DFT results

Formula	Space group	System	Functional	Remark	Result	lab value
GaAlAs2	Pmc21	-	PBEsol	-	shear modulus (Hill average) 40.00 GPa; Young's modulus (Hill average) 101.0 GPa	-
Mg₃PAs	Cmme	-	PBEsol	-	formation energy -0.46 eV per atom	-
CsMgF3	Pm-3m	+2.4% biaxial strain in the (001) plane, other dimensions held	HSE06@PBE	-	theoretical smallest direct gap 8.803 eV	-
Cu₂PdH₂	I4/mmm	-	rSCAN	doubtful: it includes the strain energy of another functional's geometry	formation energy 0.05 eV per atom	-
K4FeO3	C2/m	-	PBE+U	-	volume 22.5 Å³ per atom	-
ordered Ga₀.₇₅Al₀.₂₅N	P3m1	+0.5% biaxial strain parallel to (0001)	PBEsol	-	theoretical smallest direct gap 2.546 eV	Ga0.75Al0.25N (alloy, P63mc): band gap = 3.95 eV (film, 106 nm, 300 K, spectroscopic ellipsometry)
Hg₃FeO₃F₃	P1	-	PBE+U	-	largest spin moment on one atom 4.280 μB	-
Cs2TiF6	P-3m1	-0.75% biaxial strain in the (0001) plane	WC	-	volume 17.9 Å³ per atom	unstrained Cs2TiF6 (P-3m1): volume = 18.59 Å³/atom (295 K, diffraction)
BiSc5Se2Te7	-	sheet	LAK	doubtful	ionization potential 5.94 eV	-
MgSiP2O8	Amm2	-	TPSS	-	mean electron effective mass 0.49 electron masses	-
Mg₄Bi₂Se	P4/mmm	-	WC	-	density of states within about 0.2 eV of the Fermi level 0.375 states/eV per atom	-
MgZn₂O₃	C2/m	+1.6% [100] uniaxial strain, lateral dimensions fixed	rigid-ion Morse (force field)	-	energy relative to the unstrained cell 2.390 meV/atom; uniaxial stress, positive in tension 5.120 GPa	-
NbMo	Pm3̄m	-	LDA	-	density 9.799 g/cm³; mean distance to the nearest neighbour 2.750 Å	-
gallium(III) phosphide (GaP)	P6₃mc	same cell size and shape as GaAs	PBE0	-	theoretical smallest direct gap 2.081 eV	GaP (P63mc): band gap = 2.19 eV (nanostructure, film, 10 K, photoluminescence excitation)
RuAl₂	I4/mmm	-	SCAN	-	lowest optical phonon at the zone centre (negative if imaginary) 255.8 cm⁻¹	-
NbWSSe₃	P3m1	-1% biaxial strain parallel to (0001)	GFN1-xTB (tight binding)	-	density of states within about 0.2 eV of the Fermi level 0.798 states/eV per atom; energy relative to the unstrained cell 1.802 meV/atom; mean in-plane stress, positive in tension -1.448 GPa	-
HfSnO₄	P4̄m2	at 20 GPa	PW91	-	theoretical band gap 2.11 eV	-
MgGeO₂	P4/nmm	-	MACE-MPA-0 (machine-learned potential)	doubtful: it includes the strain energy of another functional's geometry	formation energy -1.82 eV per atom	-
ordered Cd₀.₅Zn₀.₅Se	P3m1	ε_[0001] = +1%, uniaxial	PBE+D3(BJ)	-	mean electron effective mass 0.07 electron masses	-
Nb₃ReS₈	R3m	-	PBE+D3(BJ)	-	density 5.581 g/cm³; mean distance to the nearest neighbour 2.414 Å; lattice constant a 6.497 Å; lattice constant c 17.61 Å; mean distance from the Re site to its 6 nearest neighbours 2.402 Å	-
Ga₄Al₂N₃P₃	Cm	-	PBEsol	-	lattice constant a 12.97 Å; lattice constant b 3.507 Å; lattice constant c 8.322 Å; density 4.262 g/cm³; mean distance to the nearest neighbour 2.063 Å; β of the conventional cell 105.7 °	-
PbSi₇C₄Ge₄	P3m1	-	SevenNet-l3i5 (machine-learned potential)	-	elastic constant C44 20.03 GPa	-
CsScMo2O8	P-3m1	+0.5% uniaxial strain along [1-100]	r2SCAN	-	mean electron effective mass 1.16 electron masses	-
IrAl₃	R3̄m	ε_[11̄00] = -0.8%, uniaxial	PBEsol	-	density of states within about 0.2 eV of the Fermi level 0.391 states/eV per atom; energy relative to the unstrained cell 0.580 meV/atom; uniaxial stress, positive in tension -1.503 GPa	-